Computed values

[r2SCAN meta-GGA] IrRh2Pt [I4/mmm, no. 139]: cell volume per atom = 14.2 Å^3/atom
[MS1] Sr2BaAl [P4mm]: cell volume per atom = 46.1 Å^3/atom
[BEEF-vdW] Rb2Ga2SiGe [P-6m2, no. 187], +1% isotropic strain within the (0001) plane: cell volume per atom = 32.0 Å^3/atom
[PBE0-1/3] Ga2AlAsSe2S [Cm, no. 8]: cell volume per atom = 24.0 Å^3/atom
[rMS-RPBEl] fluorite-type LuH2: cell volume per atom = 10.5 Å^3/atom [experiment: volume 10.62 Å³/atom (diffraction)]
[GAM] CsNaSe [P4/nmm, no. 129]: cell volume per atom = 36.4 Å^3/atom [experiment: volume 33.56 Å³/atom (diffraction)]
[r2SCAN meta-GGA] RaN2 [C2/c, no. 15]: cell volume per atom = 20.2 Å^3/atom
[SevenNet-l3i5 (machine-learned potential)] stannite-type Cu2CoSnSe4: cell volume per atom = 23.0 Å^3/atom [experiment: volume 22.72 Å³/atom (diffraction)]
[r2SCAN+SOC] TiRh2Al [I4/mmm, no. 139]: cell volume per atom = 14.0 Å^3/atom
[r2SCAN meta-GGA] MgCu4P2 [P42/mnm], -0.8% biaxial strain in the (001) plane: cell volume per atom = 13.4 Å^3/atom
[DFT (PBEsol)] Zr6Ta3Ir2Rh [Cmmm, no. 65], +1.5% isotropic strain within the (100) plane: cell volume per atom = 18.7 Å^3/atom
[DFT-LDA] Cu2HgSiSe4 [I-42m]: cell volume per atom = 21.5 Å^3/atom
[DFT (PBEsol)] HfZrSi4C6 [Cm, no. 8]: cell volume per atom = 12.0 Å^3/atom
[r2SCAN+D3(BJ)-ATM] BaSbO2Cl [Cmcm, no. 63]: cell volume per atom = 20.7 Å^3/atom [experiment: volume 20.63 Å³/atom (diffraction)]
[HSE06 hybrid DFT] RuPdGaAl [F-43m, no. 216]: cell volume per atom = 13.6 Å^3/atom
[r2SCAN meta-GGA] KAg2Sb [Fm-3m]: cell volume per atom = 23.6 Å^3/atom
[r2SCAN+D3(BJ)] tetradymite-type Bi2Te2Se: cell volume per atom = 32.9 Å^3/atom
[r2SCAN meta-GGA] Pb4CGe3 [P-4m2, no. 115], -1.5% isotropic strain within the (001) plane: cell volume per atom = 28.0 Å^3/atom
[DFT (PBEsol)] InGaAs2 [P3m1, no. 156]: cell volume per atom = 25.4 Å^3/atom
[DFT (PBEsol)] NiAuAgIn2 [P3m1, no. 156]: cell volume per atom = 18.6 Å^3/atom
[DFT (PBEsol)] HfRhNiCu [Pmmm, no. 47], -1.6% isotropic strain within the (001) plane: cell volume per atom = 13.4 Å^3/atom
[r2SCAN meta-GGA] Al3Ga2Sb2As3 [Cm, no. 8], -0.5% isotropic strain within the (001) plane: cell volume per atom = 25.0 Å^3/atom
[MS-B86bl] Y3PtAl3Sn2 [P-62m]: cell volume per atom = 22.0 Å^3/atom
[DFT-LDA] Mg2PbGeP2As2 [C2, no. 5]: cell volume per atom = 24.7 Å^3/atom